[MS-B86bl] WP2 (Cmc21), +2% biaxial strain in the (001) plane: volume = 15 Å³ per atom [lab value: unstrained WP2 (Cmc21): volume 14.64 Å³/atom (diffraction)]
[DFT-LDA] Y4SrBaO8 (F-43m, No. 216): volume = 16 Å³ per atom
[DFT (PBEsol)] In2Cu2Co2TiZr (P-4m2, No. 115), biaxial ε_∥ = -0.8%, (110) plane: volume = 15 Å³ per atom
[SevenNet-0 (machine-learned potential)] MnRh2Sn (I4/mmm): volume = 16 Å³ per atom [lab value: MnRh2Sn (Fm-3m): volume 15.20 Å³/atom (diffraction)]
[DFT-LDA] GaIn2N3 (P-3m1, No. 164): volume = 11 Å³ per atom
[DFT (PBEsol)] SnZrC2 (P3m1, No. 156): volume = 16 Å³ per atom
[r2SCAN meta-GGA] MgB2GeO6 (R-3, No. 148), biaxial ε_∥ = +4.5%, (11-20) plane: volume = 9 Å³ per atom
[r2SCAN meta-GGA] PtNb2 (I4/mcm, No. 140), under an applied pressure of 6 GPa: volume = 17 Å³ per atom
[SCAN+rVV10] InAlLa2O6 (R-3, No. 148): volume = 12 Å³ per atom
[OFR2] ordered Mg0.25Zn0.75S (P-43m, No. 215), biaxial ε_∥ = -1.5%, (001) plane: volume = 20 Å³ per atom
[PET-OMat-S+D3(BJ) (machine-learned potential)] In4PAsSb2 (R3m, No. 160): volume = 31 Å³ per atom
[DFT-LDA] D022 VAl3 (I4/mmm), -1.6% uniaxial strain along [100]: volume = 14 Å³ per atom
[rVV10] SiS2F5 (C2/m, No. 12): volume = 15 Å³ per atom
[optPBE-vdW] Sn2TiHfC4 (P3m1, No. 156): volume = 16 Å³ per atom
[r2SCAN meta-GGA] ordered Si0.5Ge0.5 (P3m1, No. 156): volume = 21 Å³ per atom
[PET-OMat-S (machine-learned potential)] beta-AlAgO2, biaxial ε_∥ = -2.4%, (001) plane: volume = 13 Å³ per atom [lab value: unstrained AlAgO2 (Pna21): volume 12.73 Å³/atom (diffraction)]
[MACE-MPA-0 (machine-learned potential)] AuK3Se2 (R-3c, No. 167): volume = 36 Å³ per atom [lab value: volume 34.49 Å³/atom (diffraction)]
[BLYP] Cu4SeO (P-43m, No. 215): volume = 19 Å³ per atom
[r2SCAN+SOC] Sc2YLa3Se3S3 (Cm, No. 8): volume = 23 Å³ per atom
[SG4] Cu3ScMg2 (P4/mmm, No. 123): volume = 16 Å³ per atom
[SevenNet-l3i5 (machine-learned potential)] Ru2NbHfN4 (P3m1, No. 156): volume = 14 Å³ per atom
[r2SCAN meta-GGA] stannite-type InMn2CuSe4, biaxial ε_∥ = -0.75%, (001) plane: volume = 25 Å³ per atom
[HISS] AlInCaGe2 (P3m1, No. 156): volume = 23 Å³ per atom
[r2SCAN meta-GGA] Zn2CsBO3Cl2 (R32, No. 155): volume = 23 Å³ per atom
[HSE06 hybrid DFT] Bi4Ga4CdSe (R3m, No. 160): volume = 31 Å³ per atom
[DFT (PBEsol)] Ca3SiO (Imma), -2.4% uniaxial strain along [010]: volume = 20 Å³ per atom [lab value: unstrained Ca3SiO (Pnma): volume 20.98 Å³/atom (diffraction)]
[r2SCAN meta-GGA] CdZnK2STe2 (Cm, No. 8): volume = 32 Å³ per atom
[r2SCAN meta-GGA] Al10MoNb (P312, No. 149): volume = 16 Å³ per atom
[PET-MAD-S 1.6 (machine-learned potential)] K2CaH3F (Immm), +1% biaxial strain in the (001) plane: volume = 20 Å³ per atom
[r2SCAN+rVV10] Sn4GeSi3 (Cm): volume = 27 Å³ per atom
[DFT (PBEsol)] ZnGe (Cmc21, No. 36): volume = 20 Å³ per atom
[HSE06+D3(BJ)] Y2SiBr2 (R-3m, No. 166): volume = 27 Å³ per atom